Computed values

Q: What does GW (G₀W₀@PBE) give for zinc-blende AlP (F$\bar{4}$3m) (+2.4% biaxial strain in the (110) plane, other dimensions held)?
A: The calculated band gap is 2.28 eV.
When unstrained AlP (sphalerite, F-43m) is measured, the band gap is 2.5 eV (298 K).

Q: What does LDA give for B$_2$NP (Pmm2)?
A: The directional harmonic mean hole mass ⟨1/m$_h$*⟩⁻¹ is 0.523 m₀.

Task: estimate the r2SCAN result for MoZnS (Pnma) (on the lattice of ZnBiS).
Answer: average nearest-neighbour interatomic distance 2.380 Å and average Mo-site bond length (4 nearest neighbors) 2.433 Å

Q: What does PBE+D3(BJ) give for PtTiS$_2$Se$_2$ (P2/m)?
A: The calculated density is 6.523 g/cc, the average nearest-neighbour interatomic distance is 2.456 Å, the a is 5.672 Å, the cell parameter along the b axis is 3.549 Å, the unit-cell edge length c is 5.896 Å and the lattice parameter β (conventional cell) is 94.19 °.

Q: What does GFN1-xTB (tight binding) give for wurtzite BP?
A: The total energy per atom referenced to the zinc-blende (B3) structure is 18.66 meV per atom.

Task: estimate the SevenNet-0 (machine-learned potential) result for MgCaGe (F$\bar{4}$3m) (-2% biaxial strain in the (111) plane).
Answer: strain energy 4.551 meV per atom and average in-plane stress (tensile positive) -1.423 GPa

Task: estimate the LDA result for BiZnBa$_2$Sb (Ima2) (+1.2% biaxial strain in the (100) plane).
Answer: V/N 34.8 A^3/atom

Task: estimate the r2SCAN result for SnAgSc (P$\bar{6}$2m).
Answer: a 7.152 Å, unit-cell edge length c 4.328 Å, calculated density 7.055 g/cc and average nearest-neighbour interatomic distance 2.845 Å
In experiments on it, a = 7.082, c = 4.339 Å (293 K, diffraction).

Q: What does r2SCAN+rVV10 give for Ga$_2$SiTe (P3m1) (+1% biaxial strain in the (0001) plane)?
A: The strain energy is 2.254 meV per atom and the average in-plane stress (tensile positive) is 1.370 GPa.

Q: What does PBE give for beta-Ta (P4$_2$/mnm) (+1% biaxial strain in the (001) plane)?
A: The a is 10.35 Å, the unit-cell edge length c is 5.287 Å, the calculated density is 15.93 g/cc, the average nearest-neighbour interatomic distance is 2.744 Å, the shortest bond length from Ta to its first coordination sphere is 2.639 Å and the distance from Ta to its farthest first-shell neighbor is 3.394 Å.
As measured, unstrained Ta (tetragonal beta-uranium type, P42/mnm) has a = 10.194, c = 5.313 Å (X-ray diffraction). As measured, unstrained Ta (β, P42/mnm) has a density of 16.326 g/cm³.

Task: estimate the MACE-MPA-0 (machine-learned potential) result for GaMnNi$_2$ (I4/mmm) (-1.5% uniaxial strain along [100]).
Answer: strain energy 0.831 meV per atom and longitudinal stress in uniaxial tension (+) or compression (−) -1.453 GPa

Task: estimate the HSE06@PBE result for MgZn2O3 (I-4m2).
Answer: calculated smallest direct gap 3.245 eV
Experiment gives MgZn2O3 (alloy, P63mc) a band gap of 3.99 eV (film, optical transmission).

Task: estimate the MACE-MPA-0 (machine-learned potential) result for AlInZn$_3$O$_6$ (R3m).
Answer: enthalpy of formation -1.96 eV/atom

Q: What does PET-OMat-S (machine-learned potential) give for AgMo (R$\bar{3}$m) (remark: without LO-TO splitting)?
A: The highest Γ-point phonon frequency is 185 cm⁻¹.

Task: estimate the PBE result for Zn$_3$Ag (P$\bar{6}$m2) (+3.6% biaxial strain in the (0001) plane, other dimensions held) (remark: doubtful).
Answer: average DOS within approximately ±0.2 eV of the Fermi level 0.247 states/eV per atom, mean Fermi velocity ⟨v$_F$⟩ 11.19 10⁵ m/s, strain energy 16.49 meV per atom and average in-plane stress (tensile positive) 5.314 GPa

Q: What does rVV10 give for ordered Sn$_{0.5}$Ge$_{0.5}$Se$_{0.5}$Te$_{0.5}$ (R3m)?
A: The enthalpy of formation is -0.29 eV/atom.

Q: What does r2SCAN give for Bi$_4$AsO$_4$I (C2/m)?
A: The shortest bond length from Bi to its first coordination sphere is 2.195 Å and the distance from Bi to its farthest first-shell neighbor is 2.453 Å.

Task: estimate the r2SCAN result for NbTiC$_2$ (P4/mmm).
Answer: Debye characteristic temperature from elastic data 855.3 K

Q: What does TPSS give for defect chalcopyrite Ga$_2$HgSe$_4$ (I$\bar{4}$)?
A: The calculated smallest direct gap is 1.115 eV.
Experimentally, it has a smallest direct gap of 1.95 eV (thiogallate, 300 K, optical).

Task: estimate the HSE06 result for NiNa$_2$O$_2$ (P$\bar{3}$m1).
Answer: calculated band gap 0.00 eV

Task: estimate the r2SCAN result for Sn$_2$Au$_3$Pd$_3$ (Pmm2) (-0.8% biaxial strain in the (001) plane).
Answer: calculated band gap 0.00 eV

Task: estimate the PBE+D4 result for Li4NaF5 (I4/mmm) (+1.12% shear strain between [001] and [100]).
Answer: effective mass of electrons 0.85 m₀

Q: What does PBE give for SnTi$_2$PbO$_6$ (Fm$\bar{3}$m) (remark: doubtful: it includes the strain energy of another functional's geometry)?
A: The enthalpy of formation is -2.23 eV/atom.

Q: What does PBEsol give for ordered In$_{0.125}$Ga$_{0.75}$Al$_{0.125}$N (Pm) (-0.5% biaxial strain in the (010) plane)?
A: The distance from In to its farthest first-shell neighbor is 2.132 Å and the strain along the (010) plane normal is 0.344 %.

Q: What does PBE give for TaTiBa$_2$O$_6$ (P4/mmm)?
A: The average DOS within approximately ±0.2 eV of the Fermi level is 0.221 states/eV per atom.

Q: What does PBEsol give for MoWO5 (Amm2)?
A: The calculated density is 6.550 g/cc, the average nearest-neighbour interatomic distance is 1.892 Å, the a is 3.780 Å, the cell parameter along the b axis is 3.719 Å, the unit-cell edge length c is 12.98 Å and the average Mo-site bond length (5 nearest neighbors) is 1.921 Å.

Q: What does r2SCAN give for GaZnAu (F$\bar{4}$3m)?
A: The second-order elastic constant C$_{44}$ is 16.11 GPa, the Poisson's ratio (Voigt–Reuss–Hill average) is 0.447, the isotropic aggregate V$_P$ is 3.330 km/s, the aggregate shear-wave velocity V$_S$ is 1.036 km/s and the Debye characteristic temperature from elastic data is 133.1 K.

Task: estimate the HSEsol result for fluorite TiO2 (Fm-3m).
Answer: calculated band gap 2.58 eV
Measurements on TiO2 (phase not stated) find a band gap of 3.03 eV (0 K, direct).

Task: estimate the PET-OMat-S (machine-learned potential) result for TiSnSe4 (Cmmm).
Answer: lowest q = 0 optical phonon frequency ν$_{opt}$ (minus sign if imaginary) -57.53 cm⁻¹

Q: What does PET-OMat-S (machine-learned potential) give for NiCo$_7$Si$_8$ (R3) (+0.75% biaxial strain in the (0001) plane)?
A: The strain energy is 1.435 meV per atom and the average in-plane stress (tensile positive) is 2.882 GPa.

Task: estimate the PBE result for ZrAg$_2$SrSe$_4$ (Cmm2).
Answer: lowest q = 0 optical phonon frequency ν$_{opt}$ (minus sign if imaginary) 41.55 cm⁻¹

Q: What does PBE give for GeSb (F-43m)?
A: The V/N is 33.5 A^3/atom.